At the PET-MAD-S 1.6+D3(BJ) (machine-learned potential) level, Bi₃SbTe₆ (space group #160) (-1% isotropic strain within the (0001) plane) shows a volume per atom of 34 Å3/atom.

At the PET-OMAD-S+D3(BJ) (machine-learned potential) level, WMoS₄ (space group #187) (P = 1 GPa) shows a volume per atom of 16 Å3/atom.

At the SevenNet-l3i5 (machine-learned potential) level, GeTiO₄ (space group #149) (-0.5% isotropic strain within the (0001) plane) shows a volume per atom of 22 Å3/atom.

At the MACE-MPA-0+D3(BJ) (machine-learned potential) level, InGaN₂ (space group #160) shows a volume per atom of 13 Å3/atom.

At the PBE+U level, filled skutterudite EuFe₄Sb₁₂ shows a volume per atom of 23 Å3/atom.

At the PBE+D3(BJ) level, NbMo₃S₄Se₄ (space group #156) (+3% isotropic strain within the (0001) plane) shows a volume per atom of 20 Å3/atom.

At the MACE-MPA-0 (machine-learned potential) level, In2GaAlO6 (space group P-6m2) shows a volume per atom of 12 Å3/atom.

At the GFN1-xTB (tight binding) level, Sn3Si2Ge5 (space group R3m) shows a volume per atom of 26 Å3/atom.

According to PBEsol, CdHgZnSe₃ (space group #44) has a volume per atom of 26 Å3/atom.

At the PBE level, V₆Cu₂CO (space group #123) shows a volume per atom of 12 Å3/atom.

According to SevenNet-0 (machine-learned potential), Bi2WO6 (space group Aea2) (-1.6% uniaxial strain along [001]) has a volume per atom of 14 Å3/atom. In experiments on unstrained Bi2WO6 (Pca21), the volume is 13.55 Å³/atom (diffraction).

At the PBEsol level, Sn₃As₄ (space group #220) (P = 20 GPa) shows a volume per atom of 18 Å3/atom.